Simulation summary

| formula | symmetry | case | experiment | theory | remark | highest zone-center phonon [cm⁻¹] |
|---|---|---|---|---|---|---|
| SiHF3 | Cmc21 | - | - | HSE06+D3 | without LO-TO splitting | 2407 |
| Cs2KCdF6 | C2/m | - | - | SevenNet-0 (machine-learned potential) | without LO-TO splitting | 347 |
| LaPdZn2Al | Imm2 | - | - | MACE-MPA-0 (machine-learned potential) | without LO-TO splitting | 218 |
| tetragonal PtS | - | [100] axis strained uniaxially by -1.5% | - | GFN1-xTB (tight binding) | without LO-TO splitting | 371 |
| Ba2CaNbO6 | C2/m | - | - | GGA-PBEsol | without LO-TO splitting | 736 |
| W3Te4 | P63/m | [1-100] axis strained uniaxially by -1.5% | - | GGA-PBEsol | without LO-TO splitting | 208 |
| Ag2CdGeS4 | I-42m | -2% uniaxial strain along [100] | - | GGA-PBEsol | without LO-TO splitting | 367 |
| NaCl-type SnSe | - | [110] axis strained uniaxially by +2.4% | - | PET-OMAD-S (machine-learned potential) | without LO-TO splitting | 41 |
| Zn2GeSiSbP3 | P1 | - | - | GGA-PBEsol | without LO-TO splitting | 456 |
| W2Si3C5 | P3m1 | - | - | MACE-MPA-0 (machine-learned potential) | without LO-TO splitting | 728 |
| monoclinic Y2O3 | C2/m | +2.25% uniaxial strain along [100] | unstrained Y2O3 (Ia-3): highest zone-centre phonon = 592 cm⁻¹ (powder, Raman) | GGA-PBEsol | without LO-TO splitting | 597 |
| Mg2C | Fm-3m | +1.5% biaxial strain in the (001) plane | - | r²SCAN+D4 | without LO-TO splitting | 396 |